First-principles data

| Formula | Symmetry | System | lab value | Theory | Remark | Result |
|---|---|---|---|---|---|---|
| Al3Cu3Ni | #8 | - | - | GGA-PBE | - | formation energy -0.31 eV/atom |
| GePt6Si2 | #189 | - | - | r²SCAN | doubtful: it includes the strain energy of another functional's geometry | formation energy -0.53 eV/atom |
| AlGaN2 | #31 | - | - | GGA-PBE | - | computed smallest direct gap 2.640 eV |
| Cd2PbSnTe8Zn4 | #6 | (010) biaxial strain, ε = -1.2% | - | r²SCAN | - | volume 32.2 Å³/atom |
| bismuth | #229 | - | Bi (R-3m): volume = 35.38 Å³/atom (diffraction) | GGA-PBEsol | - | volume 30.0 Å³/atom |
| AsBrNi2 | #187 | pressurized to 5 GPa | - | MACE-MPA-0 (machine-learned potential) | doubtful: it relaxed to a cell whose proportions differ from the given one's by over 8% | volume 15.9 Å³/atom |
| Fe3Mo3Si6Zr | #35 | - | - | GGA-PBE | not the ground state | net magnetic moment 0.49 μB/atom |
| Ag3Co | #187 | (0001) biaxial strain, ε = -1% | - | GGA-PBE | - | lattice constant a 2.797 Å; lattice constant c 9.469 Å; density 9.904 g/cm³; mean distance to the nearest neighbour 2.763 Å; shortest distance from Ag to its first shell of neighbours 2.752 Å; longest distance from Ag to its first shell of neighbours 2.981 Å |